Computed values

Calculations on zinc blende Si0.5Ge0.5 with PBE yield a ΔH_f of 0.03 eV atom⁻¹.

Calculations on scandium indium gallium oxide (ScInGa2O6) (R3, No. 146) with SevenNet-l3i5+D3(BJ) (machine-learned potential) (remark: without LO-TO splitting) yield a top zone-centre optical mode of 625 1/cm.

With PBE+D4, we obtain for Sb2SSeI2 (Pmn21, No. 31) (+2.4% uniaxial deformation along [010], cell otherwise fixed) (remark: doubtful) a harmonic average of the effective mass of holes over crystal directions of 1.879 m_e.

Calculations on chromium vanadium oxide (CrVO3) (R3c, No. 161) (ε_biax = +0.5% in the (0001) plane) with PBEsol yield a near-Fermi-level density of states (DOS, window half-width ≈ 0.2 eV) of 0.453 states/eV per atom, a spin polarization near E_F of -100 %, a max. atomic spin moment m_s of 1.961 Bohr magnetons, a total energy per atom referenced to zero strain of 0.362 meV/atom and a mean in-plane stress (negative in compression) of 1.192 GPa.

Calculations on PbZnSSe (P4/mmm) with LDA yield a ΔH_f of -0.38 eV atom⁻¹.

With PBEsol, we obtain for zirconium tungsten molybdenum nitride (ZrW2MoN4) (P2/m, No. 10) a near-Fermi-level density of states (DOS, window half-width ≈ 0.2 eV) of 0.408 states/eV per atom.

With PBE, we obtain for HfGeSi2O8 (Pmmm, No. 47) an effective mass of electrons of 0.41 m_e.

Calculations on ordered Cd0.25Zn0.75Te (Cm, No. 8) (under biaxial strain of -2.25% in the (001) plane, other dimensions fixed) with GLLB-SC yield a harmonic average of the effective mass of holes over crystal directions of 0.227 m_e.

With SCAN, we obtain for ordered Hf0.5Ti0.5IrSi2 (Pm, No. 6) (-3% uniaxial deformation along [010], cell otherwise fixed) a near-Fermi-level density of states (DOS, window half-width ≈ 0.2 eV) of 0.500 states/eV per atom.

With HSE06, we obtain for ordered Ba0.5Sr0.5TiO3 (Fm-3m, No. 225) (-1.5% [111] uniaxial strain) a calculated minimum vertical band gap of 3.257 eV. In the lab, Ba0.5Sr0.5TiO3 (alloy, Pm-3m) shows a smallest direct gap of 3.96 eV (film, optical transmittance).

With optB88-vdW, we obtain for ordered WSe1.5Te0.5 (C2/m, No. 12) a calculated minimum vertical band gap of 1.198 eV.

With PBEsol, we obtain for B1 NaH (+2.4% [001] uniaxial strain) an effective mass of electrons of 0.46 m_e.

With r2SCAN, we obtain for gallium aluminum oxide (GaAlO3) (R3c, No. 161) a ΔH_f of -2.73 eV atom⁻¹.

With PET-OMAD-S (machine-learned potential), we obtain for magnesium tin lead bromide (MgSnPbBr6) (P312, No. 149) (pressure: 8 GPa) an atomic volume of 26.2 A^3/atom.

With rVV10, we obtain for titanium carbide (TiC) (Fm-3m, No. 225) (same cell size and shape as HfC) an incompressibility of 87 GPa. In experiments on unstrained TiC (NaCl structure, Fm-3m), the bulk modulus is 242 GPa (from elastic constants).

Calculations on hcp Cu with RPBE yield a lowest q = 0 optical phonon frequency ν_opt (minus sign if imaginary) of 100.5 1/cm.

Calculations on aluminum niobium oxide (AlNbO4) (Pbcn, No. 60) (ε_biax = -1.2% in the (001) plane) with SevenNet-0 (machine-learned potential) yield a total energy per atom referenced to zero strain of 3.355 meV/atom and a mean in-plane stress (negative in compression) of -4.362 GPa.

Calculations on wurtzite BeTe with PBEsol yield a ΔH_f of -0.34 eV atom⁻¹.

Calculations on InAl2NSb2 (I-4m2, No. 119) with PBE yield a near-Fermi-level density of states (DOS, window half-width ≈ 0.2 eV) of 0.362 states/eV per atom.

With PET-OMat-S (machine-learned potential), we obtain for ordered Sn0.25Si0.75C (P-43m, No. 215) an atomic volume of 11.8 A^3/atom.

With PET-OMat-S (machine-learned potential), we obtain for gamma-WO3 (remark: doubtful) an atomic volume of 14.3 A^3/atom. Experiment gives it a volume of 13.24 Å³/atom (diffraction).

Calculations on ScCu2 intermetallic (I4/mmm, No. 139) (pressure: 10 GPa) with PBEsol yield a calculated energy band gap of 0.00 eV.

Calculations on Pd7Ga3 intermetallic (C2/m, No. 12) (under biaxial strain of -3% in the (001) plane, other dimensions fixed) with PBE (remark: doubtful: the average over energy may be far from the value at the Fermi level itself, and can even change the other way) yield a near-Fermi-level density of states (DOS, window half-width ≈ 0.2 eV) of 0.284 states/eV per atom.

With WC, we obtain for nickel vanadium arsenide (NiVAs2) (Pmn21, No. 31) (+1.6% [100] uniaxial strain) a net spin moment of 0.23 Bohr magnetons per atom.